Simulation summary

formula	symmetry	system	expt.	theory	result
B2 nickel monoaluminide	No. 221	-	shear modulus = 71.5 GPa (B2, 298 K), Young's modulus = 206 GPa (B2), Poisson's ratio = 0.31 (single crystal, aggregate average of measured single-crystal constants)	PBE	density of states within about 0.2 eV of the Fermi level 0.421 states/eV per atom; mean Fermi velocity 6.904 10⁵ m/s; shear modulus (Hill average) 72.10 GPa; Young's modulus (Hill average) 187.9 GPa; Poisson's ratio (Hill average) 0.303; longitudinal speed of sound in a polycrystal 6.595 km/s
wurtzite aluminium nitride	No. 186	-1.2% axial strain in the [0001] direction	unstrained AlN (P63mc): band gap = 6.28 eV	GW (G0W0@PBE)	calculated band gap 5.64 eV